## RhAu3Sn4 (P2/m, No. 10)
r2SCAN+rVV10, from the optical spectrum results
Drude plasma frequency: 5.88 eV

## LiAu2PS4 (I222)
r2SCAN+D4 results
min. optical phonon freq. (Γ point): -8 cm⁻¹
ω_max(Γ) with LO–TO splitting: 548 cm⁻¹

## HgICl (Pmmn, No. 59)
HSE06 results
calculated band-gap energy: 1.95 eV

## cubic potassium hexafluoroantimonate(V)
r2SCAN+rVV10 results
magnetic moment: 0.00 μB per atom

## LiPdGa (F-43m, No. 216)
r2SCAN results
calculated band-gap energy: 0.00 eV

## smirnite (Bi2O2(TeO3))
DD-r2SCANH with spin-orbit coupling results
E_g^dir − E_g (DD-r2SCANH): 0.00 eV

## O3-sodium ferrite
r2SCAN+U results
average volume per atom: 10.6 A^3/atom
lab value: NaFeO2 (Pna21): volume 13.60 Å³/atom (diffraction)

## ordered CaSe0.5S0.5 (R-3m, No. 166)
a fit to the RPA's screening (on r2SCAN's bands) results
inverse screening length: 1.26 Å⁻¹